{"compound": "ordered Sc0.5Al0.5N", "space_group": "C2/m", "system": "using the InAlN2 cell parameters", "method": "PBEsol", "calculated smallest valence-to-conduction band gap at the same k-point [eV]": 1.617}
{"compound": "BeMg2Te2Se", "space_group": "Cm", "method": "mBEEF", "me* [m_e]": 0.28}
{"compound": "ordered Li3Pb2Ta0.5Nb0.5N4", "space_group": "C2", "system": "using the Li6Ba4TaNbN8 cell parameters", "method": "PBEsol", "strong-absorption edge at α = 10 × 10⁴ cm⁻¹ [eV]": 1.966, "R(589 nm) [%]": 33.09, "refractive index at 589 nm": 3.613, "k (589 nm)": 0.564, "refractive index at 193 nm": 1.498, "k (193 nm)": 2.181}
{"compound": "WB2", "space_group": "P6/mmm", "system": "using the MnB2 cell parameters", "method": "r2SCAN", "N(E) within ~0.4 eV of EF [states/eV per atom]": 0.329}
{"compound": "ordered KTa0.25Nb0.75N2", "space_group": "P-4", "method": "r2SCAN", "me* [m_e]": 1.07}
{"compound": "VTaCS2", "space_group": "P3m1", "method": "HSE06+D3(BJ)", "volume [Å³ per atom]": 13.8}
{"compound": "ordered In0.6Al0.4P0.2Sb0.8", "space_group": "C2", "method": "HSE06", "calculated E_gap [eV]": 1.14}
{"compound": "RbIF", "space_group": "I4/mmm", "method": "HSE06", "calculated E_gap [eV]": 2.56}
{"compound": "ordered Sn0.5Ge0.5Pb2", "space_group": "Cm", "method": "PET-OMAD-S (machine-learned potential)", "remark": "without LO-TO splitting", "highest phonon wavenumber at q = 0 (without LO–TO splitting) [cm^-1]": 189}
{"compound": "BaAgCuSb2", "space_group": "P4/nmm", "method": "r2SCAN", "N(E) within ~0.2 eV of EF [states/eV per atom]": 0.364}
{"compound": "C4H6O2S2", "space_group": "P-1", "method": "rVV10", "volume [Å³ per atom]": 10.5, "measured": "volume 10.92 Å³/atom (153 K, diffraction)"}
{"compound": "LaSc2O4", "space_group": "Cmcm", "method": "PBEsol", "enthalpy of formation [eV per atom]": -3.42}
{"compound": "Y2LuScS6", "space_group": "C2/m", "method": "r2SCAN", "calculated E_gap [eV]": 0.88}
{"compound": "Ca3Al2P4", "space_group": "C2/c", "method": "PET-OMat-S (machine-learned potential)", "bulk modulus K [GPa]": 57}
{"compound": "TiCr2Ag9", "space_group": "P4/mmm", "system": "using the TiCr2Pt9 cell parameters", "method": "LDA", "N(E) within ~0.4 eV of EF [states/eV per atom]": 0.598, "spin polarization ratio near the Fermi energy [%]": 7.98, "maximum local spin moment [μB]": 3.759}
{"compound": "ordered Cd0.8Zn0.2S", "space_group": "I-4m2", "method": "BEEF-vdW", "bulk modulus K [GPa]": 53}
{"compound": "MnCrAl6", "space_group": "P4/mmm", "method": "TASK", "magnetic moment [Bohr magnetons per atom]": 0.60}
{"compound": "MgTiFe4", "space_group": "F-43m", "system": "+1% uniaxial strain parallel to [111]", "method": "SevenNet-0 (machine-learned potential)", "E_strain [meV per atom]": 0.763, "uniaxial stress (+ tensile, − compressive) [GPa]": 1.884}
{"compound": "AgCuO2", "space_group": "P21/c", "system": "+1.8% shear strain between [100] and [010]", "method": "PBEsol", "E_strain [meV per atom]": 0.484, "shear stress [GPa]": 0.767}
{"compound": "Ca2Nb2O7", "space_group": "C2/m", "system": "(001) plane strained biaxially by +2%", "method": "rSCAN", "calculated smallest valence-to-conduction band gap at the same k-point [eV]": 4.630}
{"compound": "SnGe3Te4", "space_group": "R-3m", "method": "r2SCAN", "remark": "doubtful: the gap is so narrow that the bands may be crossed or inverted", "calculated smallest valence-to-conduction band gap at the same k-point [eV]": 0.104}
{"compound": "WAl2", "space_group": "I4/mmm", "method": "r2SCAN", "calculated E_gap [eV]": 0.00}
{"compound": "KTaO3", "space_group": "Pm-3m", "method": "LDA", "calculated smallest valence-to-conduction band gap at the same k-point [eV]": 2.789, "measured": "smallest direct gap 4.35 eV (single crystal, spectroscopic ellipsometry)"}
{"compound": "Mg3Cd2HgTe6", "space_group": "Cm", "system": "-1.5% uniaxial strain parallel to [100]", "method": "r2SCAN", "harmonic average of the effective mass of holes over crystal directions [m_e]": 0.326, "E_strain [meV per atom]": 0.960, "uniaxial stress (+ tensile, − compressive) [GPa]": -0.565}